First-principles data

* Bi2Sb2Se3Te3 (Cm): HSE06 theoretical band gap 0.51 eV
* orthorhombic PbF2 (Immm), oxygen-on-fluorine substitution (OF), doped with 12.5% oxygen and biaxially strained by +1.6% in the (110) plane: HSE06@PBE theoretical widest gap near the Fermi level 3.068 eV, theoretical gap between filled and empty levels 1.256 eV, net spin moment of the cell 1 μB, largest spin moment on one atom 0.244 μB [experimental value: undoped PbF2 (CaF2 type, Fm-3m): band gap = 5.0 eV (approximate)]
* Zn9Te8Cl (R3m), far pair: PBE+D4+U (remark: doubtful: it includes the strain energy of another functional's geometry) interaction energy of the pair (negative for attraction) 0.076 eV
* CoNi (Pmmn): MACE-MPA-0 (machine-learned potential) volume 10.9 Å³ per atom
* hexagonal AgLa3GeS7 (P6_3): SCAN volume 23.3 Å³ per atom
* zinc-blende BeS (F-43m): PBE lattice constant a 4.876 Å, density 2.353 g/cm³, mean distance to the nearest neighbour 2.111 Å, mean distance from Be to its 4 nearest neighbours 2.111 Å [experimental value: a = 4.86 Å (sphalerite, powder), density = 2.36 g/cm³ (cubic, 298 K)]
* monoclinic MoW2Ge3Si3 (Cm): PBE volume 14.5 Å³ per atom
* orthorhombic ordered TaNbMo0.5W0.5P3 (Amm2): rSCAN density of states within about 0.4 eV of the Fermi level 0.336 states/eV per atom
* rhombohedral ordered LiCl0.75Br0.25 (R-3m), (11-20)-oriented surface, 3.7 Å thick film: PBE surface energy 0.18 J/m²
* rhombohedral WS2, 2D sheet, N = 2 layers: LDA (remark: doubtful) electron affinity 3.74 eV
* orthorhombic NbTiSi4 (F222), (1 1 0)-oriented surface, 6.2 Å thick film: r²SCAN+SOC (remark: doubtful: it includes the strain energy of another functional's geometry) surface energy 2.51 J/m²
* InGaSe2 (Cm), sheet, 2 layers: PBE+D3(BJ) mean distance to the nearest neighbour 2.537 Å, height between the outermost atoms 13.48 Å, mean spacing of the layers 8.181 Å
* MgCdS2 (P3m1), neutral Mg-on-Cd antisite, 36-atom cell, from the pure elements: PBEsol (remark: doubtful: it includes the strain energy of another functional's geometry) defect formation energy -1.55 eV
* orthorhombic ordered In0.6Ga0.4P0.6As0.4 (Imm2), (1 0 0)-oriented surface, 6.2 Å thick film: PBE mean distance to the nearest neighbour 2.506 Å, distance between the film's outermost nuclei 4.886 Å, shortest distance between two atoms 2.390 Å
* monoclinic ordered PbS0.5Se0.5 (C2/m), (0 1 0)-oriented surface, 10.5 Å thick film: LDA surface energy 0.60 J/m²
* triclinic ordered PbAl1.5Ga0.5O4 (P1): PBEsol volume 14.4 Å³ per atom
* wurtzite GaP (P6_3mc), (10-10)-oriented surface, 6.7 Å thick film: HSE06@PBE theoretical band gap 2.27 eV [experimental value: GaP (P63mc): band gap = 2.19 eV (nanostructure, film, 10 K, photoluminescence excitation)]
* monoclinic B4N3P (Cm), silicon-on-nitrogen substitution (SiN) (site 2 of 3), substitution level 1/15: PBEsol lattice constant a 6.224 Å, lattice constant b 2.595 Å, lattice constant c 9.266 Å, mean distance from the doped site to its 3 nearest neighbours 1.879 Å, change in volume per atom 5.421 %
* monoclinic Zn2Mg4S3Te3 (Cm): r²SCAN volume 26.5 Å³ per atom
* orthorhombic ordered Mg0.5Cd0.25Zn0.25O (Pmm2), neutral oxygen vacancy (VO) (site 1 of 4), calculated in a cell of 32 atoms: LDA theoretical widest gap near the Fermi level 1.642 eV, theoretical gap between filled and empty levels 1.642 eV
* RhIr3As4I4, 2D sheet: PBE theoretical band gap 0.00 eV
* trigonal SnTiS3Se (P3m1): PBE0 theoretical widest gap near the Fermi level 1.288 eV, theoretical gap between filled and empty levels 1.288 eV
* rhombohedral ordered GaTe0.5Se0.5 (R3m), 2D sheet, N = 3 layers: HSE06@PBE theoretical smallest direct gap 1.204 eV [experimental value: GaTe0.5Se0.5 (alloy, monoclinic, C2/m): band gap = 1.8 eV (nanostructure, photoluminescence)]
* hexagonal Rh3Hf3Si2Ge (P-6): PET-MAD-S 1.6 (machine-learned potential) bulk modulus 174 GPa